Formula  Symmetry  System  Theory  Result  experiment
Ru-Pt-Al compound RuPtAl₂  P4/mmm, tetragonal  P4/mmm order with 67% unlike pairs  r2SCAN  lattice constant a 4.181 Å; lattice constant c 3.112 Å; density 10.69 g/cm³; mean distance to the nearest neighbour 2.606 Å  -
Mg-Y-Ga compound Mg₃Y₄Ga  P4/mmm, tetragonal  +4.5% biaxial strain in the (001) plane  r2SCAN  lattice constant a 3.896 Å; lattice constant c 14.39 Å; density 3.787 g/cm³; mean distance to the nearest neighbour 3.270 Å; shortest distance from Mg to its first shell of neighbours 3.304 Å; longest distance from Mg to its first shell of neighbours 3.896 Å  -
Si₅Ge₆C  Pm, monoclinic  -  r2SCAN  lattice constant a 6.603 Å; lattice constant b 3.822 Å; lattice constant c 9.339 Å; density 4.144 g/cm³; mean distance to the nearest neighbour 2.242 Å; β of the conventional cell 90.15 °  -
Nb-Ni compound NbNi₃  P6₃/mmc, hexagonal  -  r2SCAN  lattice constant a 5.092 Å; lattice constant c 4.290 Å; density 9.274 g/cm³; mean distance to the nearest neighbour 2.499 Å  -
Pb₅ZnSeTe₅  P3m1, trigonal  -  HSE06  lattice constant a 4.463 Å; lattice constant c 22.72 Å; density 7.704 g/cm³; mean distance to the nearest neighbour 3.015 Å  -
YZnGa  Imm2  -1% uniaxial strain along [001]  PBEsol  lattice constant a 4.358 Å; lattice constant b 7.118 Å; lattice constant c 7.424 Å; density 6.461 g/cm³; mean distance to the nearest neighbour 2.673 Å; shortest distance from Y to its first shell of neighbours 2.994 Å  -
Ba3MgFe2O9  P-3m1  -  HSE06  lattice constant a 5.575 Å; lattice constant c 6.852 Å; density 6.231 g/cm³; mean distance to the nearest neighbour 2.053 Å  -
nickel nitride (Ni₈N)  Fm-3m, cubic  spins ferromagnetic  PBEsol  lattice constant a 7.119 Å; density 8.903 g/cm³; mean distance to the nearest neighbour 1.984 Å  Ni8N (Fm-3m): a = 7.25 Å (film, electron diffraction)
La-Lu-Co-Sn compound La₃LuCo₄Sn₂  Amm2, orthorhombic  at 4.5 GPa  PBEsol  lattice constant a 3.898 Å; lattice constant b 9.830 Å; lattice constant c 10.04 Å; density 9.190 g/cm³; mean distance to the nearest neighbour 2.578 Å; shortest distance from Sn to its first shell of neighbours 2.716 Å  -
ordered MgTe₀.₇₅S₀.₂₅  Amm2, orthorhombic  -  HSE06  lattice constant a 4.469 Å; lattice constant b 10.89 Å; lattice constant c 10.46 Å; density 3.340 g/cm³; mean distance to the nearest neighbour 2.627 Å  -
La3YIn4  P4/mmm  -  PBEsol  lattice constant a 3.815 Å; lattice constant c 15.63 Å; density 7.041 g/cm³; mean distance to the nearest neighbour 3.308 Å  -
Y-Co-Sn compound Y₄Co₂Sn₅  C2/m, monoclinic  -  r2SCAN  lattice constant a 13.81 Å; lattice constant b 4.424 Å; lattice constant c 10.57 Å; density 6.950 g/cm³; mean distance to the nearest neighbour 2.749 Å; β of the conventional cell 127.9 °  -